DFT results

AlGaN3Sc (I4mm)
functional: DFT-PBE
volumetric mass density: 5.067 g/cm^3
mean distance to the closest neighbouring atom: 2.045 Å
length of lattice vector a: 3.076 Å
c-axis lattice parameter: 12.72 Å
avg. NN distance at the Ga site (6 neighbors): 2.160 Å

ordered AlP0.5As0.5 (R3m)
functional: DFT-PBE
c13: 37.35 GPa
c33: 149.4 GPa
c44: 38.17 GPa
ν (Hill average): 0.257
Vickers hardness (empirical model): 6.534 GPa
longitudinal wave velocity of the polycrystalline aggregate: 6.647 km/s

BeSnO2 (I-42d)
functional: vdW-DF-cx
remark: doubtful: it includes the strain energy of another functional's geometry
formation energy per atom: -1.8 eV per atom

WFe (Cmmm)
functional: DFT-PBEsol
average DOS within approximately ±0.4 eV of the Fermi level: 0.833 states/eV per atom
maximum site-projected spin moment: 1.895 μB

ordered In0.5Ga0.5Sb (Cm)
functional: AM05
average DOS within approximately ±0.2 eV of the Fermi level: 0.392 states/eV per atom

α-zirconium monosilicide (Pnma), -1.6% biaxial strain in the (001) plane
functional: DFT-PBEsol
longest center-to-vertex distance in the Si coordination polyhedron: 2.884 Å
perpendicular strain ε_⊥ along the (001) normal: 0.826 %

InNi2Sb (Pmn2_1)
functional: PET-MAD-S 1.6 (machine-learned potential)
volume: 16 A^3/atom

Cr2FeS2Se2 (C2/m), +0.8% biaxial strain in the (001) plane
functional: DFT-PBE
length of lattice vector a: 12.76 Å
b: 3.520 Å
c-axis lattice parameter: 6.171 Å
volumetric mass density: 5.151 g/cm^3
mean distance to the closest neighbouring atom: 2.446 Å
shortest Se–neighbor distance in the first coordination shell: 2.478 Å

BaNiO3Sr (Imm2), at 3 GPa
functional: DFT-PBEsol
volume: 15 A^3/atom

wurtzite Si0.5Ge0.5 (P6_3mc), +1.6% biaxial strain in the (10-10) plane
functional: DFT-PBEsol
strain energy: 6.288 meV atom⁻¹
average of the two in-plane principal stresses (tension taken as positive): 2.880 GPa

ordered In0.5Al0.5P (P-4m2)
functional: GFN1-xTB (tight binding)
volume: 24 A^3/atom

ordered In0.5Ga0.5P (P3m1), +1.2% biaxial strain in the (0001) plane
functional: DFT-PBEsol
remark: without LO-TO splitting
highest-frequency Γ mode without LO–TO splitting: 348 1/cm
measured: unstrained In0.5Ga0.5P (alloy, F-43m): highest zone-centre phonon 372 cm⁻¹ (infrared transmission)

C2SiTi (P6_3mc), -1.5% uniaxial strain along [0001]
functional: DFT-PBE
computed minimum direct energy gap: 1.255 eV

B2FeNi (I-4m2), -4.5% biaxial strain in the (110) plane, other dimensions held
functional: MACE-MPA-0 (machine-learned potential)
strain energy: 66.94 meV atom⁻¹
average of the two in-plane principal stresses (tension taken as positive): -37.76 GPa

O6PbSnSr2 (P4/mmm)
functional: DFT-PBE
remark: doubtful
average DOS within approximately ±0.2 eV of the Fermi level: 0.065 states/eV per atom

rutile magnesium difluoride (P4_2/mnm), +1% biaxial strain in the (001) plane
functional: DFT-PBEsol
volume: 11 A^3/atom
measured: unstrained MgF2 (P42/mnm): volume 10.73 Å³/atom (diffraction)